Computed values

Ba2Zn2PSbF2 (P4mm)
functional: PBEsol
volume: 21.4 Å³ per atom

zinc-blende HgS
functional: PET-OMat-S (machine-learned potential)
volume: 27.0 Å³ per atom
experiment: volume = 25.05 Å³/atom (diffraction)

K2N2Si (No. 139)
functional: r2SCAN
volume: 21.7 Å³ per atom

coloradoite (HgTe)
functional: PBEsol
volume: 34.5 Å³ per atom
experiment: volume = 34.01 Å³/atom (diffraction)

Mo5V3 (No. 123)
functional: r²SCAN+rVV10
volume: 14.5 Å³ per atom

Al2CO (P-4m2), +4.5% biaxial strain in the (001) plane
functional: MACE-MPA-0 (machine-learned potential)
volume: 11.7 Å³ per atom

Ca2MgNSb (No. 123)
functional: r2SCAN
volume: 20.8 Å³ per atom

BIn3N3P (No. 38)
functional: PBEsol
volume: 14.6 Å³ per atom

Mg5Se3Te2 (No. 44)
functional: PBEsol+D3(BJ)
volume: 28.5 Å³ per atom

CHf2Zr2 (No. 164)
functional: rMS-RPBEl
volume: 19.1 Å³ per atom

GdIr (No. 194)
functional: HSE06
volume: 22.9 Å³ per atom

IrRbS2 (No. 160)
functional: TM
volume: 20.9 Å³ per atom

Se2Si (No. 122), at p = 1.5 GPa
functional: PET-OMAD-S (machine-learned potential)
volume: 23.8 Å³ per atom
experiment: Se2Si (Ibam) at ambient pressure: volume = 28.25 Å³/atom (diffraction)

In2PbRb2Sn (No. 99)
functional: HSE06
volume: 36.9 Å³ per atom

Hf3In3Al2 (P-62m)
functional: r²SCAN+SOC
volume: 20.4 Å³ per atom

ringwoodite (Mg2O4Si), ε_biax = -3.6% in the (001) plane
functional: AM05
volume: 9.0 Å³ per atom
experiment: unstrained Mg2O4Si (Fd-3m): volume = 9.36 Å³/atom (diffraction)